Within r2SCAN+D3(BJ)-ATM, the (101) surface of Ti5GeSb2 in I4/mcm (4.6 Å film) is found to have a density of states within about 0.2 eV of the Fermi level of 1.160 states/eV per atom.

Within PBEsol, a thin (100)-oriented layer of CuPtZr4 (about 10 Å thick) is found to have a density of states within about 0.2 eV of the Fermi level of 1.145 states/eV per atom.

Within PBEsol, NpTe(110) in Fm-3m, no. 225 (8.6 Å film) is found to have a density of states within about 0.2 eV of the Fermi level of 4.289 states/eV per atom, a spin polarisation near the Fermi level of 91.25 % and a largest spin moment on one atom of 4.051 μB.

TiSi2-type TiGe2 was studied in LDA, where its density of states within about 0.2 eV of the Fermi level equals 0.350 states/eV per atom.

Within HSE06, Mo2W2V7(001) in C2/m, no. 12 (17.1 Å film) is found to have a density of states within about 0.2 eV of the Fermi level of 0.675 states/eV per atom.

Within HISS, NiPt5GeSi2 in Amm2, no. 38 is found to have a density of states within about 0.2 eV of the Fermi level of 0.144 states/eV per atom.

Within r2SCAN+SOC, AuTaHf(100) in P4/nmm, no. 129 (8.6 Å film) is found to have a density of states within about 0.2 eV of the Fermi level of 0.784 states/eV per atom.

Within PBEsol, the (100) surface of FeCuAl in P4/nmm (4.4 Å film) is found to have a density of states within about 0.2 eV of the Fermi level of 0.788 states/eV per atom, a spin polarisation near the Fermi level of -35.03 % and a largest spin moment on one atom of 2.705 μB.

Within PBEsol, Ni4CoFe5 in P4/m, no. 83 is found to have a density of states within about 0.2 eV of the Fermi level of 0.850 states/eV per atom, a spin polarisation near the Fermi level of -32.94 %, a shear modulus (Hill average) of 94.82 GPa, a Young's modulus (Hill average) of 245.6 GPa, an elastic constant C11 of 286.0 GPa and an elastic constant C12 of 118.0 GPa.

InLa2(001) in Pnma, no. 62 (9.8 Å film) was studied in HSE06, where its density of states within about 0.2 eV of the Fermi level equals 0.846 states/eV per atom.

Within PBEsol, BiZrHf(110) in I4mm, no. 107 (10.6 Å film) is found to have a density of states within about 0.2 eV of the Fermi level of 1.170 states/eV per atom.

Within WC, a thin (10-10)-oriented layer of GaMo2C (about 8 Å thick) is found to have a density of states within about 0.2 eV of the Fermi level of 0.820 states/eV per atom.

Ni2SeTe2(001) in P-1, no. 2 (5.0 Å film) was studied in LDA, where its density of states within about 0.2 eV of the Fermi level equals 0.973 states/eV per atom.

Ti5Se4 in I4/m was studied in LDA, where its density of states within about 0.2 eV of the Fermi level equals 0.759 states/eV per atom.

Ni3PtCo4 in R3m, no. 160 was studied in r2SCAN, where its density of states within about 0.2 eV of the Fermi level equals 0.954 states/eV per atom, its spin polarisation near the Fermi level equals -71.03 % and its largest spin moment on one atom equals 2.002 μB.

Within rev-vdW-DF2, SnPd5(110) in C2/m, no. 12 (10.8 Å film) is found to have a density of states within about 0.2 eV of the Fermi level of 0.825 states/eV per atom.

Experimentally, Pd3Fe (Pm-3m) has an ordered moment of 2.73 μB (ordered AuCu3 type, for Fe). L12 Pd3Fe was studied in TM, where its density of states within about 0.2 eV of the Fermi level equals 0.765 states/eV per atom, its spin polarisation near the Fermi level equals -51.84 % and its largest spin moment on one atom equals 3.320 μB.

Within r2SCAN, SnAg3(100) in Imm2, no. 44 (4.7 Å film) is found to have a density of states within about 0.2 eV of the Fermi level of 0.216 states/eV per atom.

Within PBEsol, Pd2TeSe6 in P-31m is found to have a density of states within about 0.2 eV of the Fermi level of 0.458 states/eV per atom.

TiSTe in P2/m, no. 10 was studied in r2SCAN+rVV10, where its density of states within about 0.2 eV of the Fermi level equals 0.281 states/eV per atom.

Within HISS, a thin (110)-oriented layer of Ag2ZrHf (about 7 Å thick, with Lu for the outermost Zr) is found to have a density of states within about 0.2 eV of the Fermi level of 0.658 states/eV per atom.

Within r2SCAN, the (0001) surface of NbGe2 in P6422 (13.5 Å film) is found to have a density of states within about 0.2 eV of the Fermi level of 0.645 states/eV per atom.

GaIrSc(100) in Pnma, no. 62 (12.6 Å film) was studied in HSE06, where its density of states within about 0.2 eV of the Fermi level equals 0.506 states/eV per atom.

The (100) surface of ZrTiCu in P4/nmm (7.6 Å film) was studied in TM, where its density of states within about 0.2 eV of the Fermi level equals 1.169 states/eV per atom.

Within vdW-DF2, Sn2Au(001) in C2/c, no. 15 (6.4 Å film) (remark: doubtful) is found to have a density of states within about 0.2 eV of the Fermi level of 0.610 states/eV per atom.

Within HSE06, the (111) surface of WIr3 in Pm-3m (8.9 Å film) is found to have a density of states within about 0.2 eV of the Fermi level of 0.430 states/eV per atom.

Within r2SCAN+D3(BJ), a 2D slab of TaSe2 in R-3m, no. 166 (2 layers) is found to have a density of states within about 0.2 eV of the Fermi level of 0.557 states/eV per atom.

La3NiSi3 in Imm2 was studied in EV93, where its density of states within about 0.2 eV of the Fermi level equals 0.803 states/eV per atom.

Within LDA, Zn5Ag4(100) in I4/mmm, no. 139 (8.2 Å film) is found to have a density of states within about 0.2 eV of the Fermi level of 0.310 states/eV per atom.

Within HSE06, MoNbTaP3(010) in Cm, no. 8 (8.2 Å film) is found to have a density of states within about 0.2 eV of the Fermi level of 0.461 states/eV per atom.

IrV2Ti(110) in Ama2, no. 40 (9.8 Å film) was studied in vdW-DF-C09, where its density of states within about 0.2 eV of the Fermi level equals 1.183 states/eV per atom.

A thin (100)-oriented layer of NiCoLaP2 (about 8 Å thick) was studied in BLYP, where its density of states within about 0.2 eV of the Fermi level equals 0.649 states/eV per atom and its largest spin moment on one atom equals 0.003 μB.